Computed values

When the (10-10) surface of wurtzite GaAs (P63mc) (6.9 Å film) is calculated with HSE06@PBE, the theoretical bandgap energy is 1.77 eV. In experiments on bulk GaAs (phase not stated), the band gap is 1.43 eV (near room temperature).

We ran GGA-PBE on the (0001) surface of A-type Lu2O3 (P-3m1) (17.2 Å film) and found that its theoretical bandgap energy is 3.71 eV. In experiments on bulk Lu2O3 (Ia-3), the band gap is 5.5 eV.

We ran r²SCAN on In2GaP2As (Imm2) and found that its theoretical bandgap energy is 0.97 eV.

When a free-standing 2D crystal of Sb3GaSe3STe2 is calculated with DFT-LDA, the theoretical bandgap energy is 0.21 eV.

When CoAl (P-6m2) is calculated with DFT-LDA, the theoretical bandgap energy is 0.00 eV. In experiments on CoAl (Pm-3m), the band gap is 0 eV (metallic, no gap).

When La2GaAl2As (Imm2) is calculated with r²SCAN, the theoretical bandgap energy is 0.00 eV.

We ran HSE on a (001) slab of orthorhombic InS (3.9 Å film) and found that its theoretical bandgap energy is 2.21 eV. Experiment gives bulk InS (Pnnm) a band gap of 1.9 eV (single crystal, 300 K, optical measurements).

When ordered In0.5Al0.5P0.5As0.5 (R3m) is calculated with HSE06@PBE, the theoretical bandgap energy is 1.76 eV.

When a (110) slab of ordered Mg0.5Zn0.5O (P4/mmm) (4.2 Å film) is calculated with GGA-PBEsol, the theoretical bandgap energy is 1.27 eV. In the lab, Mg0.5Zn0.5O (alloy) shows a band gap of 4.5 eV (film).

When HfSnO4 (I41md) is calculated with HSE06@PBE, the theoretical bandgap energy is 4.09 eV.

When the (010) surface of Ga3AlP2As2 (Cm) (8.0 Å film) is calculated with HSE06@PBE, the theoretical bandgap energy is 1.86 eV.

We ran HSE on rock-salt LiCl (Fm-3m) and found that its theoretical bandgap energy is 7.53 eV. In the lab, it shows an optical gap of 8.6 eV (lowest absorption peak).